Calculations on cubic PtAg3 [Pm-3m, #221] (+2% uniaxial strain parallel to [001]) with HISS yield a density of states within about 0.2 eV of the Fermi energy of 0.231 states/eV per atom, an average vF of 12.03 10⁵ m/s, a total energy per atom referenced to zero strain of 1.043 meV per atom and a longitudinal stress in uniaxial tension (+) or compression (−) of 1.330 GPa. With PET-OMat-S (machine-learned potential), we obtain for GaIn6Sb2As5 [R3m] an incompressibility of 45 GPa. With LDA, we obtain for alpha-magnesium antimonide (+1.5% uniaxial strain parallel to [0001]) a total energy per atom referenced to zero strain of 1.264 meV per atom and a longitudinal stress in uniaxial tension (+) or compression (−) of 1.058 GPa. Calculations on NiRh2Ga3 [P4/mmm] with HSE06 yield a lowest optical-branch frequency at the BZ center (negative for an imaginary mode) of 83.42 1/cm. Calculations on gray antimony (Sb) ((11-20) plane strained biaxially by +0.5%) with SevenNet-l3i5 (machine-learned potential) (remark: without LO-TO splitting) yield a highest optical phonon frequency at Γ of 151 1/cm. Experiment gives unstrained Sb (rhombohedral beta-antimony, R-3m) a highest zone-centre phonon of 150.1 cm⁻¹ (Raman microscopy). Calculations on trigonal ZnCd3At8 [P-3m1, #164] with r2SCAN+D3(BJ) yield a hole conductivity effective mass (directional harmonic mean) of 0.542 m_e, an ω_max(Γ) of the simulation cell of 127.8 1/cm and a CdAt2–ZnAt2 mixing energy (P-3m1 endmembers as reference) of 5.158 meV per atom. Calculations on monoclinic SnSi5N8 [Pm, #6] with mBEEF yield a mean atomic volume of 11 Å3/atom. Calculations on tetragonal RhCu2In [P4/mmm, #123] (+1.2% uniaxial strain parallel to [001]) with SevenNet-l3i5 (machine-learned potential) (remark: without LO-TO splitting) yield a highest optical phonon frequency at Γ of 197 1/cm. Calculations on monoclinic Sc2InAl3N6 [Pm, #6] with SOGGA yield a mean atomic volume of 10 Å3/atom. With PBEsol, we obtain for orthorhombic CdZn3Te4 [Amm2, #38] (remark: doubtful) a static dielectric constant ε0 of 12. With MACE-MPA-0 (machine-learned potential), we obtain for rhombohedral La2PtAl3 [R-3m, #166] a lowest optical-branch frequency at the BZ center (negative for an imaginary mode) of 65.95 1/cm. With optB88-vdW, we obtain for B2BrI5 [Pm] (at 4 GPa) a mean atomic volume of 29 Å3/atom. Calculations on cubic RuPt3 [Pm-3m, #221] with r²SCAN yield a ρ_calc of 19.16 g cm⁻³, an average nearest-neighbor distance of 2.760 Å, a lattice parameter along the a axis of 3.903 Å, an average distance between Pt and its 12 nearest neighbours of 2.760 Å and an average distance between Ru and its 12 nearest neighbours of 2.760 Å. With r²SCAN, we obtain for rhombohedral SiGe7 [R3, #146] a ρ_calc of 5.373 g cm⁻³, an average nearest-neighbor distance of 2.412 Å, a lattice parameter along the a axis of 9.779 Å, a unit-cell parameter c of 6.006 Å and a mean Si-site bond distance (CN = 4) of 2.436 Å. Calculations on Y2Sc2Ge2N [I4/mmm] with PBEsol yield a bulk resistivity at room temperature of 78 μΩ·cm. With r2SCAN+D3(BJ), we obtain for orthorhombic Sb4Se3 [Pnma, #62] (at 0.5 GPa) (remark: without LO-TO splitting) a highest optical phonon frequency at Γ of 222 1/cm. Calculations on orthorhombic V2MoO8 [Cmm2, #35] (+2% biaxial strain in (001), no Poisson relaxation) with PBEsol (remark: doubtful: two programs disagree under PBEsol) yield a computed bandgap of 0.8 eV. Calculations on tetragonal BeCuSn2As4 [I-42m, #121] with MACE-MPA-0 (machine-learned potential) yield a lowest optical-branch frequency at the BZ center (negative for an imaginary mode) of 72.37 1/cm. With r²SCAN, we obtain for tetragonal SnSi2 [I41/amd, #141] ((110) plane strained biaxially by +0.8%) a total energy per atom referenced to zero strain of 1.272 meV per atom and a direction-averaged in-plane stress σip (positive for tension) of 1.026 GPa. Calculations on tetragonal Mg5S4Se [I4/mmm, #139] with AM05 yield a computed bandgap of 2.5 eV. Calculations on tetragonal ScRuZn2 [I4/mmm, #139] (constrained to the YRuZn2 lattice) with HSEsol yield a computed bandgap of 0.0 eV. Calculations on ZrTi4C5 [I4/m] (on the lattice of TaTi4C5) with r²SCAN yield a bulk resistivity at room temperature of 14 μΩ·cm. Calculations on orthorhombic Na2SnGeTe4 [Fmm2, #42] with r²SCAN yield a mean atomic volume of 37 Å3/atom. Calculations on orthorhombic BeCdO2 [Pmn21, #31] with PBEsol yield a lowest optical-branch frequency at the BZ center (negative for an imaginary mode) of 68.14 1/cm.